Computed values

VO2 [Pmc21], +4.5% biaxial strain in the (001) plane; DFT (PBE) (remark: not the ground state); max. atomic spin moment ms 0.708 μ_B; ΔE vs. the undeformed cell 40.69 meV/atom; average in-plane normal stress (+ tensile, − compressive) 13.42 GPa
LuVHg [Fmm2], (010) plane strained biaxially by -1%; DFT (PBEsol); max. atomic spin moment ms 2.474 μ_B; ΔE vs. the undeformed cell 2.729 meV/atom; average in-plane normal stress (+ tensile, − compressive) -2.099 GPa
BaCr3O6 [C2/m]; PBE+U; max. atomic spin moment ms 2.910 μ_B
orthorhombic PVO4 [Cmcm]; PW91 (remark: not the ground state); max. atomic spin moment ms 1.910 μ_B [expt.: ordered moment = 0.8 μB (for V, at 2 K, by neutron diffraction, on a powder)]
CoAuIn2 [Cmmm], (100) plane strained biaxially by +3%; DFT (PBE); max. atomic spin moment ms 1.438 μ_B; ΔE vs. the undeformed cell 13.03 meV/atom; average in-plane normal stress (+ tensile, − compressive) 3.570 GPa
MgFe2O4 [I41/amd], uniaxially strained by -2.4% along [100]; SCAN; max. atomic spin moment ms 4.098 μ_B [expt.: MgFe2O4 (spinel, Fd-3m): ordered moment = 2.48 μB (for Fe, Fe3+ on octahedral B site, 14 mol% Mg on A sites, neutron diffraction)]
Zr3Mn2Ga6 [Pmmn]; DFT (PBE); max. atomic spin moment ms 2.330 μ_B
MnSe2O6 [P21/c], uniaxially strained by -1.5% along [001]; WC; max. atomic spin moment ms 2.612 μ_B